Simulation summary

crystal	space group	system	method	remark	result	experiment
hexagonal Ti₄N₂PSe	P6̄m2, No. 187	-	DFT-PBEsol	-	DOS near EF (about ±0.2 eV) 0.371 states/eV per atom; arithmetic mean of the Voigt and Reuss shear moduli 130.3 GPa; aggregate Young's modulus Y (VRH) 320.2 GPa; single-crystal elastic constant C11 338.7 GPa; single-crystal elastic constant C12 99.15 GPa; single-crystal elastic constant C13 134.6 GPa	-
trigonal Mg₂HgZn₃O₆	P3m1, No. 156	-	CAM-B3LYP	-	calculated band gap Eg 4.06 eV	-
CrB-type YGe	-	uniaxial strain ∥ [100]: -3.6%, transverse dimensions constant	DFT-HSE06	doubtful	energy relative to the unstrained structure 15.15 meV atom⁻¹	-
orthorhombic TiMoGe₂Si₂	Amm2, No. 38	uniaxial strain ∥ [001]: +1%	DFT-HSE06	-	calculated band gap Eg 0.00 eV	-
HfS	I41md	-	DFT (LDA)	-	heat of formation -1.78 eV atom⁻¹	-
rhombohedral ordered InP₀.₆As₀.₄	R3m, No. 160	-	DFT-PBEsol	-	bulk elastic modulus 62 GPa	-
orthorhombic RuAl₇	Cmmm, No. 65	-	DFT-r2SCAN	without LO-TO splitting	maximum zone-center phonon frequency (no LO-TO splitting) 381 cm-1	-
monoclinic ordered Mg₀.₅Hg₀.₅Se	Cm, No. 8	-	DFT-PBEsol	-	calculated band gap Eg 0.58 eV	-
tetragonal IrAgCu₂	P4/mmm, No. 123	10 GPa	r2SCAN+SOC	-	volume per atom 13.0 Å^3/atom	-
rhombohedral BaAlGaB₂O₇	R3, No. 146	uniaxial strain ∥ [112̄0]: +2.4%, transverse dimensions constant	HSE06+BSE	-	Eb (lowest direct exciton) 1.348 eV; EX (lowest bright state) 4.680 eV; refractive index n at 589 nm with electron-hole interaction 1.668	-
tetragonal CoRh₂Pt	I4̄m2, No. 119	-	DFT-PBEsol	-	DOS near EF (about ±0.2 eV) 1.376 states/eV per atom; average Fermi velocity 3.138 10⁵ m/s; spin polarisation near the Fermi level -14.43 %; arithmetic mean of the Voigt and Reuss shear moduli 138.1 GPa; aggregate Young's modulus Y (VRH) 353.4 GPa; single-crystal elastic constant C11 397.4 GPa	-
tetragonal ZnAl₂HfN₄	I4̄2m, No. 121	-	DFT-PBEsol	-	bulk elastic modulus 178 GPa	-
tetragonal Ga₆PAs₅	P4̄m2, No. 115	-	DFT-HSE06	-	calculated lowest direct bandgap 1.597 eV	-
monoclinic Li₂SiTe₃	Cc, No. 9	-	r2SCAN+D3(BJ)-ATM	-	calculated band gap Eg 1.88 eV	-
trigonal Ag₃In₂	P3̄m1, No. 164	-	MACE-MPA-0 (machine-learned potential)	-	arithmetic mean of the Voigt and Reuss shear moduli 13.00 GPa; aggregate Young's modulus Y (VRH) 36.26 GPa; single-crystal elastic constant C11 76.98 GPa; single-crystal elastic constant C12 53.01 GPa; single-crystal elastic constant C13 36.42 GPa; single-crystal elastic constant C33 110.2 GPa	-
Al2O3	R3m	-1.2% biaxial strain in the (10-10) plane	M06-SX	-	calculated band gap Eg 6.72 eV	unstrained Al2O3 (R-3c): band gap = 9.0 eV
trigonal Nb₂CN	P3m1, No. 156	-	PET-OMat-S (machine-learned potential)	-	lowest optical-branch frequency at the BZ center (negative for an imaginary mode) 119.4 cm-1	-
tetragonal ordered Mg₀.₅Zn₀.₅O	P4̄m2, No. 115	-	r2SCAN-L	-	calculated lowest direct bandgap 2.196 eV	Mg0.5Zn0.5O (alloy, P63mc): band gap = 4.5 eV (film)
tetragonal Na₂MnSnS₄	I4̄, No. 82	biaxially strained by +1% in the (001) plane	PBE0	-	total magnetic moment per atom 0.00 Bohr magnetons per atom	-
W2Cr3Fe	Amm2	-	DFT-PBEsol	-	DOS near EF (about ±0.2 eV) 0.989 states/eV per atom; spin polarisation near the Fermi level 33.64 %; arithmetic mean of the Voigt and Reuss shear moduli 102.3 GPa; aggregate Young's modulus Y (VRH) 273.2 GPa; maximum atom-resolved spin moment 1.676 μ_B; Poisson's ratio (Voigt–Reuss–Hill average) 0.335	-
Al2TaC3	P-3m1	on the lattice of Zr2TaC3	DFT-HSE06	-	calculated band gap Eg 0.00 eV	-
orthorhombic YGa	Cmcm, No. 63	-	r2SCAN+rVV10	doubtful	average Fermi velocity 2.886 10⁵ m/s	-
NbAl	Cmmm	-	DFT-PBEsol	-	bulk elastic modulus 155 GPa	-
monoclinic ordered Mg₀.₄Zn₀.₄Cd₀.₂O	Cm, No. 8	-	rev-vdW-DF2	-	volume per atom 12.8 Å^3/atom	-